Co1 F3 K1 (space group No. 123), external pressure of 6 GPa / MACE-MPA-0 (machine-learned potential) / average volume per atom 13.0 Å³ per atom [lab value: Co1 F3 K1 (Pm-3m) at ambient pressure: volume = 13.49 Å³/atom (diffraction)]